Calculations on YAlO3 in Pnma with PBE0@PBE yield a computed smallest direct gap of 8.440 eV.
With revPBE, we obtain for BaInBO3F2 in P-62c a computed smallest direct gap of 3.969 eV.
Calculations on TiSi$_{2}$O$_{6}$ in C222 (in the unit cell of GeSi$_{2}$O$_{6}$) with DFT (PBEsol) yield a computed smallest direct gap of 4.608 eV.
Calculations on Ga$_{6}$P$_{5}$As in Pmm2 with PBEsol+D3(BJ) yield a computed smallest direct gap of 1.381 eV.
Calculations on ordered Mg$_{0.5}$Zn$_{0.5}$SnO$_{2}$ in P4/nmm with PBE+D3(BJ) yield a computed smallest direct gap of 1.592 eV.
With HSE06@PBE, we obtain for SnSO$_{4}$ in Pnma (6 GPa) a computed smallest direct gap of 5.043 eV.
With DFT (PBE), we obtain for TlInBi2F8 in Cm (+1% uniaxial strain along [100]) a computed smallest direct gap of 3.588 eV.
With DFT (PBEsol), we obtain for NaNbO3 in R3m a computed smallest direct gap of 3.382 eV. When NaNbO3 (Pbcm) is measured, the smallest direct gap is 4.45 eV (295 K, spectroscopic ellipsometry).
With DFT (PBEsol), we obtain for MgO$_{2}$ in R-3m (under +1.8% shear between [1-100] and [0001]) a computed smallest direct gap of 2.378 eV. Experimentally, MgO2 (Pa-3) has an optical gap of 4.41 eV (nanostructure, UV-Vis absorption).
Calculations on K2TaNbO6 in Fm-3m (at 5 GPa) with HSE06@PBE yield a computed smallest direct gap of 3.759 eV.
Calculations on HfTiO4 in I-4m2 with HSEsol yield a computed smallest direct gap of 3.940 eV.
With DFT (PBEsol), we obtain for B1 MgSe ((111)-plane biaxial strain: +2.4%, cell clamped out of plane) a computed smallest direct gap of 2.057 eV. When unstrained MgSe (zincblende, F-43m) is measured, the band gap is 4.0 eV.
Calculations on Na3As-type Li$_{3}$P (-0.5% isotropic strain within the (11-20) plane) with GW (G0W0@PBE) yield a computed smallest direct gap of 2.959 eV.
Calculations on InGaSe2 in I4/mcm (+1.6% uniaxial strain along [100]) with TASK yield a computed smallest direct gap of 0.592 eV.
With LDA+U, we obtain for shcherbinaite (V$_{2}$O$_{5}$) (-2.4% isotropic strain within the (001) plane) a computed smallest direct gap of 2.412 eV. As measured, unstrained V2O5 (Pmmn) has a smallest direct gap of 2.3 eV (powder, diffuse reflectance).
With DFT (r2SCAN), we obtain for Sn3GeO4 in Cm a computed smallest direct gap of 2.108 eV.